Sn2Te3 [R-3m]; MS-B86bl (remark: doubtful: it includes the strain energy of another functional's geometry); enthalpy of formation: -0.13 eV/atom
NiO [Fm-3m]; DFT (r2SCAN) (remark: not the ground state); maximum local spin moment: 1.694 Bohr magnetons; vs experiment: ordered moment = 1.9 μB (rhombohedrally distorted rocksalt, antiferromagnetic, for Ni, 7.7 K, neutron powder diffraction)